DFT results

compound  symmetry  case  functional  volume [Å³ per atom]  experiment
BaHfSb₂O₈  No. 12  -  r2SCAN  17.1  -
LiGaSn  No. 69  -  r2SCAN  21.8  -
TiNb₂Mo  No. 216  -  PET-OMat-S (machine-learned potential)  17.1  -
Mg₂Cu₃PtZn₆  No. 44  -  PBEsol  14.9  -
ordered Zn₀.₂Hg₀.₈Se  No. 119  -  optPBE-vdW  29.7  -
Mg2SiO4  Fd-3m  +1% biaxial strain in the (110) plane  PBEsol  9.6  unstrained Mg2SiO4 (Fd-3m): volume 9.36 Å³/atom (diffraction)
YAu₂  No. 139  -  PBEsol  20.2  -
TaPbP  No. 129  -  SG4  19.7  -